| compound | symmetry | case | functional | result | observed |
|---|---|---|---|---|---|
| Ruddlesden-Popper Ba2ZrO4 | I4/mmm | +3% uniaxial strain along [001] | LAK | cell volume per atom 17.7 Å3/atom | unstrained Ba2ZrO4 (I4/mmm): volume 17.16 Å³/atom (diffraction) |
| Fe5Si | P-3m1 | - | PET-OMat-S (machine-learned potential) | Voigt–Reuss–Hill shear modulus 79.72 GPa; Hill-averaged Young's modulus 206.2 GPa; c11 319.9 GPa; c12 115.0 GPa; c13 76.27 GPa; c33 321.3 GPa | - |
| Mg4SnSiO8 | P3m1 | -1% uniaxial strain along [1-100] | r2SCAN meta-GGA | cell volume per atom 11.2 Å3/atom | - |
| tetragonal niobium digermanide (NbGe2) | I4/mmm | (001)-plane biaxial strain: +1.5%, cell clamped out of plane | r²SCAN+D3(BJ)-ATM+SOC | computed band gap E_g 0.00 eV | unstrained NbGe2 (phase not stated): band gap 0 eV (metallic, no gap) |